Calculated properties

In the lab, CdS (F-43m) shows a band gap of 2.4 eV (sphalerite).
Task: estimate the HSE06@PBE result for cubic CdS (F-43m).
Answer: calculated smallest valence-to-conduction band gap at the same k-point 1.976 eV

Task: estimate the HSE06@PBE result for SnSr2S4 (Ama2) (-1.2% (010) biaxial strain).
Answer: calculated smallest valence-to-conduction band gap at the same k-point 3.615 eV

As measured, SiO2 (P42/mnm) has an optical gap of 8.75 eV (single crystal, 290 K, optical absorption threshold).
Q: What does GGA-PBE give for stishovite (SiO2) (P42/mnm)?
A: The calculated smallest valence-to-conduction band gap at the same k-point is 5.013 eV.

Task: estimate the GGA-PBEsol result for VNb2TaO10 (Pm).
Answer: calculated smallest valence-to-conduction band gap at the same k-point 1.724 eV

Task: estimate the r²SCAN result for ordered W0.5Mo0.5O3 (Cmm2).
Answer: calculated smallest valence-to-conduction band gap at the same k-point 1.395 eV

Task: estimate the PBE0@PBE result for spinel In2CdO4 (Fd-3m) (uniaxially strained by +1.5% along [110]).
Answer: calculated smallest valence-to-conduction band gap at the same k-point 3.022 eV

Task: estimate the HSE result for a nanosheet of SnHfS4.
Answer: calculated smallest valence-to-conduction band gap at the same k-point 1.827 eV

Q: What does PBE+D3(BJ) give for HgBa2B2O6 (R-3m)?
A: The calculated smallest valence-to-conduction band gap at the same k-point is 1.470 eV.

Task: estimate the HSE06@PBE result for a nanosheet of InBiSTe2.
Answer: calculated smallest valence-to-conduction band gap at the same k-point 1.472 eV

Experiment gives unstrained Cd2BaP2 (P-3m1) a band gap of 1.46 eV (powder, photoluminescence).
Task: estimate the GGA-PBEsol result for Cd2BaP2 (P-3m1) (-0.8% (0001) biaxial strain).
Answer: calculated smallest valence-to-conduction band gap at the same k-point 0.540 eV

Experimentally, SnO2 (P42/mnm) has a band gap of 3.6 eV (n-type).
Q: What does PBE0@PBE give for SnO2 (P1)?
A: The calculated smallest valence-to-conduction band gap at the same k-point is 4.779 eV.

In the lab, TiO2 (anatase, I41/amd) shows a smallest direct gap of 3.5 eV.
Task: estimate the PBE0 result for TiO2 (P42/nmc).
Answer: calculated smallest valence-to-conduction band gap at the same k-point 4.749 eV